First-principles data

At the LAK level, α-Li2O (biaxially strained by -2% in the (111) plane) (remark: doubtful: the cell isn't fully relaxed) shows a volume of 7.7 Å³/atom. As measured, unstrained Li2O (Fm-3m) has a volume of 8.19 Å³/atom (diffraction).
According to r2SCAN meta-GGA, cubic HfO2 in Fm-3m (remark: doubtful) has a volume of 10.6 Å³/atom. As measured, HfO2 (Fm-3m) has a volume of 11.15 Å³/atom (diffraction).
At the GFN1-xTB (tight binding) level, WMo3S5Se3 in Pm (+3% [010] uniaxial strain) (remark: doubtful: it relaxed to a cell whose proportions differ from the given one's by over 8%) shows a volume of 18.7 Å³/atom.
According to DFT (PBE), In2Ge2O7 in Fd-3m (biaxially strained by +0.5% in the (110) plane) has a volume of 11.0 Å³/atom. In the lab, unstrained In2Ge2O7 (C2/m) shows a volume of 12.73 Å³/atom (300 K, diffraction).
At the DFT (PBE) level, TiNbC2 in R-3m shows a volume of 10.7 Å³/atom.
At the r2SCAN+D3(BJ) level, SnPtS2Se2 in P3m1 shows a volume of 22.6 Å³/atom.
According to PBE+D3(BJ), Mo2SSe2Te in P3m1 has a volume of 20.1 Å³/atom.
At the DFT (PBEsol) level, ordered Ge0.4Si0.6 in Cm (biaxially strained by -2% in the (010) plane) shows a volume of 20.6 Å³/atom.
At the rev-vdW-DF2 level, NbWSe2Te2 in P3m1 (+3.6% [1-100] uniaxial strain) shows a volume of 24.1 Å³/atom.
At the PET-OMat-S (machine-learned potential) level, Co3Cd4 in C2/m shows a volume of 17.1 Å³/atom.
According to r2SCAN meta-GGA, InGaZnO4 in R3m has a volume of 11.6 Å³/atom.
According to DFT (PBEsol), MnSe in R-3m (biaxially strained by +1.5% in the (0001) plane) has a volume of 18.9 Å³/atom. In experiments on unstrained MnSe (P63mc), the volume is 24.70 Å³/atom (diffraction).